Calculated properties

| compound | symmetry | system | experiment | functional | remark | volume [Å³/atom] |
|---|---|---|---|---|---|---|
| Al2GeSnSr3 | Imm2, No. 44 | - | - | GGA-PBEsol | - | 29.2 |
| delta-Al3Ni2 | - | -2% uniaxial strain along [11-20] | - | MEAM (force field) | - | 13.8 |
| RbC2N2Br | C2/m | - | - | PET-MAD-S 1.6 (machine-learned potential) | - | 28.1 |
| VFe2Ga | Fm-3m | - | - | GGA-PBEsol | - | 11.2 |
| AlAuScZn | F-43m, No. 216 | - | - | GGA-PBEsol | - | 16.6 |
| O5V2 | P-1, No. 2 | - | O5V2 (Pmmn): volume 12.65 Å³/atom (diffraction) | SevenNet-0 (machine-learned potential) | doubtful: it relaxed to a cell whose proportions differ from the given one's by over 8% | 14.5 |
| AlGaS3 | Cc, No. 9 | +0.5% uniaxial strain along [001] | - | GGA-PBEsol | - | 21.4 |
| CaSnS2 | P4/nmm | started as P21/m | - | GGA-PBEsol | - | 23.2 |
| Br2HgO2SnSr | Cm, No. 8 | - | - | MACE-MPA-0 (machine-learned potential) | - | 23.9 |
| InPt2W | P4/mmm, No. 123 | - | - | GGA-PBEsol | - | 16.2 |
| BaCa2O5Sr2 | C2/m, No. 12 | - | - | SevenNet-0 (machine-learned potential) | - | 17.1 |
| Ag2BaPtSi | I4mm, No. 107 | - | - | GGA-PBEsol | - | 21.1 |